Simulation summary

[PET-OMat-S (machine-learned potential)] 312 MAX phase Ti3C2Ge, at 3 GPa: volume per atom = 12.2 A^3/atom
[PBEsol] α-ditungsten carbide in P-3m1, +0.8% biaxial strain in the (0001) plane: volume per atom = 12.4 A^3/atom
[PBE] Sr2ZrSnO6 in P4mm: volume per atom = 14.2 A^3/atom
[PET-OMat-S (machine-learned potential)] ordered Hf0.5Ti0.5B in Pmc21, -1.5% biaxial strain in the (001) plane: volume per atom = 11.6 A^3/atom
[PET-OMAD-S (machine-learned potential)] BAl7N8 in P3m1: volume per atom = 9.9 A^3/atom
[PBE] Dy2Fe11Co6B3 in R-3m: volume per atom = 12.2 A^3/atom
[PET-MAD-S 1.6 (machine-learned potential)] Cu2NiSn in Pmmn, +4.5% biaxial strain in the (001) plane: volume per atom = 14.0 A^3/atom; vs lab value: unstrained Cu2NiSn (Fm-3m): volume 13.26 Å³/atom (diffraction)
[rev-vdW-DF2] LaTaP2Cl2 in R-3m: volume per atom = 23.1 A^3/atom
[PBE] 1T-TiTe2 in P-3m1: volume per atom = 27.7 A^3/atom; vs lab value: volume 26.76 Å³/atom (diffraction)
[rigid-ion Morse (force field)] ScAlO3 in R3c: volume per atom = 10.0 A^3/atom; vs lab value: ScAlO3 (Pnma): volume 9.30 Å³/atom (diffraction)
[rSCAN] ordered Ge0.75Si0.25 in P3m1: volume per atom = 22.2 A^3/atom
[LDA] Ti5C3Si2 in C2/m, at 3 GPa: volume per atom = 11.6 A^3/atom
[PBE] InGaN2 in Pmc21, -1.5% uniaxial strain along [001]: volume per atom = 13.6 A^3/atom
[PBE] ordered MgGe0.5Si0.5O3 in R3, R3 order with 12% unlike pairs: volume per atom = 9.7 A^3/atom
[PBE+D3(BJ)] aluminum nitride in P63/mmc, started as NiAs type: volume per atom = 8.4 A^3/atom; vs lab value: AlN (P63mc): volume 10.43 Å³/atom (diffraction)
[r2SCAN] ordered Hf0.25Zr0.5Ti0.25O2 in C222, C222 order with 100% unlike pairs: volume per atom = 13.5 A^3/atom
[PBEsol] Cu2ZrP2 in P-3m1, +2.4% uniaxial strain along [0001]: volume per atom = 15.1 A^3/atom
[GFN1-xTB (tight binding)] PbBi2Te4 in I-4m2: volume per atom = 32.3 A^3/atom
[PET-MAD-S 1.6 (machine-learned potential)] GaAlP2 in P3m1, -0.8% uniaxial strain along [0001]: volume per atom = 20.3 A^3/atom
[r2SCAN+SOC] SnWO5 in Pmc21, -1% uniaxial strain along [001]: volume per atom = 15.6 A^3/atom
[LDA] 2H-gallium phosphide, +1.6% uniaxial strain along [11-20]: volume per atom = 19.9 A^3/atom; vs lab value: unstrained GaP (F-43m): volume 20.24 Å³/atom (diffraction)
[r2SCAN] ordered MoGe0.5Si1.5 in Amm2, -0.8% uniaxial strain along [100]: volume per atom = 13.7 A^3/atom
[PBE+D3(BJ)] ordered AlP0.5As0.5 in R3m, -1.2% biaxial strain in the (11-20) plane: volume per atom = 21.2 A^3/atom
[PBE+D3(BJ)] MoReS2Se2 in R3m: volume per atom = 18.3 A^3/atom